Computed values

Within PBE+D4, cubic rubidium trifluorocadmate (Pm-3m, no. 221) is found to have a minimum optical phonon frequency ω_min at the Γ point (imaginary modes negative) of 60.03 cm^-1, an average ε∞ of 2.394, an orientationally averaged refractive index in the long-wavelength limit of 1.547 and an extraordinary minus ordinary refractive index of 0.000.
BN (Fmm2) was studied in LDA, where its minimum optical phonon frequency ω_min at the Γ point (imaginary modes negative) equals 755.0 cm^-1.
Within PBEsol, ordered SrHf0.5Ti0.5O3 (P4/mmm, no. 123) is found to have an average volume per atom of 13 Å³/atom.
Within PBE, PtNi3SiGe3 (Pm) (+4.5% shear strain between [100] and [010]) is found to have an average nearest-neighbor distance ⟨dNN⟩ of 2.363 angstrom, a shortest center-to-vertex distance in the Si coordination polyhedron of 2.313 angstrom and a longest center-to-vertex distance in the Si coordination polyhedron of 2.865 angstrom.
Os4HgPb (P-6m2, no. 187) was studied in PBEsol, where its theoretical density equals 19.55 g/cm³, its average nearest-neighbor distance ⟨dNN⟩ equals 2.581 angstrom, its cell length a equals 4.589 angstrom, its unit-cell edge length c equals 5.444 angstrom and its Os-site bond distance averaged over the first neighbor shell equals 2.810 angstrom.
ordered AlP0.6As0.4 (R3m, no. 160) (on the lattice of Ga5P3As2) was studied in PBE, where its hole effective mass (harmonic mean over directions) equals 0.344 m₀.
Within PBEsol, a two-dimensional crystal of YTeI is found to have a calculated E_gap of 1.9 eV.
cristobalite-type boron orthophosphate was studied in LDA, where its calculated smallest valence-to-conduction band gap at the same k-point equals 7.550 eV.
ordered In0.5Ga0.5N (P-4m2, no. 115) (-1% uniaxial strain along [100]) was studied in PBE, where its E_strain equals 0.872 meV atom⁻¹ and its uniaxial normal stress (compression negative) equals -1.979 GPa.
Within MACE-MPA-0 (machine-learned potential), NbAu (P4/nmm) is found to have a minimum optical phonon frequency ω_min at the Γ point (imaginary modes negative) of 43.56 cm^-1.
Within GLLB-SC, KYS2 (R-3m) is found to have a conduction-band effective mass of 0.63 m₀.
Within optB88-vdW, WP (tungsten monophosphide) (P-6m2, no. 187) is found to have an average volume per atom of 15 Å³/atom. Measurements on WP (Pnma) find a volume of 14.39 Å³/atom (diffraction).
Within HSEsol, tetragonal perovskite barium metatitanate (-1.2% uniaxial strain along [110]) is found to have a calculated E_gap of 3.2 eV. Experimentally, unstrained BaTiO3 (P4mm) has a band gap of 3.2 eV.
Ga2NAs (Cm, no. 8) (+0.5% biaxial strain in the (001) plane) was studied in MACE-MPA-0 (machine-learned potential), where its E_strain equals 0.247 meV atom⁻¹ and its average of the two in-plane principal stresses (tension taken as positive) equals 0.460 GPa.
YGa4N5 (R-3m, no. 166) was studied in PBE (remark: doubtful), where its hole effective mass (harmonic mean over directions) equals 0.965 m₀.
Within PBE+U, Mg3V2O8 (Cmce) is found to have a net spin moment of 0.0 Bohr magnetons per atom.
Within PET-OMAD-S (machine-learned potential), ordered Sn0.1Si0.4Ge0.5 (I-4m2, no. 119) (+1% uniaxial strain along [001]) is found to have an average volume per atom of 23 Å³/atom.
Within PBEsol, alpha-moly disilicide is found to have a minimum optical phonon frequency ω_min at the Γ point (imaginary modes negative) of 278.0 cm^-1.
Within PBE, AgGa4 (Ccce, no. 68) is found to have an average volume per atom of 19 Å³/atom.
Al3P2As (P3m1, no. 156) (+0.8% biaxial strain in the (0001) plane) was studied in GFN1-xTB (tight binding), where its average volume per atom equals 22 Å³/atom.
Within PBE, MgCu3O4 (P-43m) (at 4 GPa) is found to have an average volume per atom of 12 Å³/atom.
Within GFN1-xTB (tight binding), MoSSe (P-6m2, no. 187) (remark: doubtful: it relaxed to a cell whose proportions differ from the given one's by over 8%) is found to have a calculated E_gap of 0.5 eV. Experimentally, MoSSe (P3m1) has an optical gap of 1.78 eV (film, 1 layer, 0 K, photoluminescence of the neutral exciton).
ordered AgTa0.5Nb0.5O3 (C2, no. 5) (on the lattice of Na2TaNbO6) was studied in HSE06@PBE, where its calculated E_gap equals 3.9 eV.
Within WC, CrMoN2 (P-3m1, no. 164) (+2.4% biaxial strain in the (0001) plane, other dimensions held) (remark: doubtful) is found to have a calculated E_gap of 0.0 eV.
Pb2HfSnO6 (Pmm2, no. 25) (+3.6% biaxial strain in the (001) plane) was studied in PBE, where its average volume per atom equals 15 Å³/atom.
NiAs-type MoN (P63/mmc) (+3% biaxial strain in the (0001) plane) was studied in r²SCAN, where its density of states within about 0.2 eV of the Fermi energy equals 0.483 states/eV per atom and its average vF equals 6.666 10⁵ m/s.
Within PET-MAD-S 1.6 (machine-learned potential), HfNb3N4 (R-3m, no. 166) (at 6 GPa) is found to have an average volume per atom of 11 Å³/atom.
ordered NaTa0.5Nb0.5O3 (R3, no. 146) was studied in HSE06@PBE, where its calculated smallest valence-to-conduction band gap at the same k-point equals 6.263 eV.
GeSi2N4 (Pm, no. 6) (+3% biaxial strain in the (001) plane, other dimensions held) was studied in PET-MAD-S 1.6 (machine-learned potential), where its E_strain equals 31.39 meV atom⁻¹ and its average of the two in-plane principal stresses (tension taken as positive) equals 14.37 GPa.
ordered Sn0.5Si0.5O2 (Pmma, no. 51) (on the lattice of GeSiO4) was studied in SCAN (remark: doubtful), where its hole effective mass (harmonic mean over directions) equals 1.201 m₀.
Within PET-OMat-S (machine-learned potential), Sr2GaAsN4 (P4mm, no. 99) is found to have a formation energy of -0.3 eV/atom.
Within r²SCAN, HfO2 (P42/nmc) is found to have a C33 of 333.1 GPa, a C44 of 22.75 GPa and a Poisson's ratio (Voigt–Reuss–Hill average) of 0.346. In the lab, HfO2 (phase not stated) shows a Poisson's ratio of 0.25 (bulk value).